Compound, Space group, System, Method, Cell volume per atom [Å³ per atom], experiment
TaPd6Zn, "P4/mmm, #123", -, DFT-r2SCAN, 14.9, -
TaNb2As5, "Cmc2_1, #36", -, DFT-r2SCAN, 21.3, -
Al2Se3, "Cc, #9", -, DFT-PBEsol, 24.5, volume = 24.63 Å³/atom (diffraction)
BaZrAs2O8, C2/m, -, DFT-r2SCAN, 16.1, -
InBSb2, "P-4m2, #115", -, r2SCAN+D4, 25.5, -
NbRuIrCo, "Pmmm, #47", -1.6% isotropic strain within the (001) plane, r2SCAN+rVV10, 13.4, -
LaBiGa2O6, "R3, #146", -, SevenNet-l3i5 (machine-learned potential), 12.3, -
Cr3Ge, Pm-3n, -, MS2, 11.6, -
SrSn3Se4, "Cmmm, #65", -, DFT-PBEsol, 27.4, -
Cu5In, "C2/m, #12", -3% isotropic strain within the (001) plane, DFT-r2SCAN, 12.6, -
Bi2S3, "C2/c, #15", -, PET-OMat-S+D3(BJ) (machine-learned potential), 27.1, Bi2S3 (Pnma): volume = 25.36 Å³/atom (diffraction)
BaMg2Au2, "I4/mmm, #139", -, AM05, 24.7, -
TaAu, "Pmmn, #59", -, PET-OMAD-S (machine-learned potential), 17.2, -
CuCrSe2, "R3m, #160", at 10 gigapascals, DFT-HSE06, 17.4, CuCrSe2 (R3m) at ambient pressure: volume = 18.89 Å³/atom (diffraction)
Hg2SeTe, P3m1, at 0.5 GPa, DFT-r2SCAN, 32.2, -
LaYCo, Immm, -, DFT-r2SCAN, 26.1, -
SO3, "P2_1/c, #14", -, optB88-vdW, 12.4, volume = 13.78 Å³/atom (diffraction)
InO, "I4/mmm, #139", -, OFR2, 18.1, -
Ag3AuSe2, "R-3m, #166", -, DFT-PBEsol, 28.1, Ag3AuSe2 (I4132): volume = 20.52 Å³/atom (diffraction)
ZrN2O6F2, "P-3m1, #164", -, rVV10, 11.9, -
ZnAl2B6, "P6/mmm, #191", -, DFT-PBEsol, 8.6, -
NbVS5, "Pnma, #62", -, DFT-HSE06, 30.4, -
B1 PbTe, -, under uniaxial strain of +1.5% in the [110] direction, WC, 34.1, unstrained PbTe (Fm-3m): volume = 33.60 Å³/atom (diffraction)
NaLi3Sr2S4, "Cm, #8", -, DFT-PBEsol, 21.0, -